Simulation summary

crystal  symmetry  case  theory  remark  result  measured
tetragonal titanium diantimonide (TiSb$_2$)  I4/mcm  Ga on the Sb site (GaSb), 1-in-16 replacement  PBEsol  -  density of states within about 0.4 eV of the Fermi energy 0.463 states/eV per atom  -
TaTiSe4  P-6m2  neutral Ti interstitial, 24-atom cell, from the pure elements  LDA  doubtful: it includes the strain energy of another functional's geometry  formation energy E$_f$ -2.9 eV  -
trigonal Cu$_2$ScGaO$_4$  P$\bar{3}$m1  -  PBEsol  -  low-frequency dielectric constant 12  -
boron antimonide (BSb)  -  atomically thin sheet  PBE  -  E$_{vac}$ − E$_{CBM}$ 4.2 eV  -
orthorhombic Ge$_5$Si  Imm2  (010) slab, H-capped slab of thickness 18.2 Å  PET-MAD-S 1.6 (machine-learned potential)  -  excess energy per unit surface area vs. the bulk and free H$_2$ molecules 0.440 J/m²  -
InGaS3  Cm  -  PET-OMat-S (machine-learned potential)  -  Hill-averaged shear modulus G$_H$ 12.66 GPa; VRH Young's modulus 32.18 GPa  -
Ti4TeS3  P-6m2  neutral S vacancy (site 1 of 2), 32-atom cell  PBE  -  density of states within about 0.4 eV of the Fermi energy 0.786 states/eV per atom  -
trigonal MgBrI  P3m1  atomically thin sheet, 2 ML  WC  -  calculated smallest direct gap 3.321 eV  -
rock salt tin monotelluride  Fm$\bar{3}$m  neutral Li interstitial (Li$_{i}$), 32-atom supercell, Sn-rich conditions  PBE  -  formation energy E$_f$ -0.3 eV  -
FeCoB  Fmmm  -  PBE  -  lattice constant a 4.186 angstrom; unit-cell edge length b 7.031 angstrom; c lattice constant 7.206 angstrom; theoretical density 7.866 g/cm^3; mean nearest-neighbour (NN) spacing 2.131 angstrom; minimum nearest-neighbour distance 2.093 angstrom  -
Sn3S5Se  P3m1  Te substituting for S (site 2 of 5), 1 in 20  PBE+D3(BJ)  -  lattice constant a 3.713 angstrom; c lattice constant 17.80 angstrom; ⟨d$_{NN}$⟩ (dopant site, 3-fold coordination) 2.865 angstrom; relative change in volume per atom 1.929 %  -
monoclinic TaZrTeS$_3$  Pm  -  PBE+D3(BJ)  -  volume per atom 22 Å³ per atom  -
B19 WIr  -  (100) slab, 11.1 Å thick film  PET-OMAD-S (machine-learned potential)  -  surface energy σ 2.8 J/m²  -
trigonal ordered In$_{0.5}$Ga$_{0.25}$Al$_{0.25}$N  P3m1  (11$\bar{2}$0) slab, 5.1 Å thick film  HSE06@PBE  -  calculated band gap 1.6 eV  -
monoclinic cadmium carbodiimide (CdCN$_2$)  C2/m  -  PBEsol  doubtful  hole effective mass (harmonic mean over directions) 0.819 m0  -
HfSn$_3$S$_6$Se$_2$  -  atomically thin sheet  r2SCAN  -  mean nearest-neighbour (NN) spacing 2.560 angstrom; thickness t measured between outermost atomic centres 3.270 angstrom; lattice constant a 7.433 angstrom; unit-cell edge length b 25.66 angstrom; average distance from Sn to its 6 nearest neighbors 2.610 angstrom; average distance from Hf to its 6 nearest neighbors 2.602 angstrom  -
tetragonal SnCuO$_2$  P4mm  -  PBE+U  -  density of states within about 0.2 eV of the Fermi energy 0.418 states/eV per atom; ⟨v$_F$⟩ 3.427 10⁵ m/s  -
cubic ordered Zn$_{0.75}$Cd$_{0.25}$O  Pm$\bar{3}$m  -  PBE  doubtful: the cell and its end members may not have kept one structure  mixing energy relative to CdO and ZnO in the Fm$\bar{3}$m structure 84.98 meV/atom  -
orthorhombic magnesium orthostannate (Mg$_2$SnO$_4$)  Pbam  (010) slab, 4.9 Å thick film  PBE  -  valence band maximum below the vacuum level 6.2 eV  -
orthorhombic ZrPtSi$_2$  Pmn2$_1$  (100) slab, 4.1 Å thick film  PBE  -  WF 4.5 eV  -
monoclinic molybdenum(IV) telluride (MoTe$_2$)  P2$_1$/m  neutral C interstitial (C$_{i}$), 24 atoms per supercell, pure elements as reference  r2SCAN+D3(BJ)  -  formation energy E$_f$ 2.3 eV  -
orthorhombic Cd$_3$SeS$_2$  Imm2  (100) slab, 8.4 Å thick film  PBEsol  -  valence band maximum below the vacuum level 5.9 eV  -
SrCuP  P63/mmc  (11-20) surface, 6.2 Å film  r2SCAN  doubtful: it includes the strain energy of another functional's geometry  surface energy σ 1.1 J/m²  -
rhombohedral germanium(II) selenide  -  -  r2SCAN  doubtful: it relaxed to a cell whose proportions differ from the given one's by over 8%  calculated band gap 0.6 eV  GeSe (Pnma): band gap 1.2 eV (optical)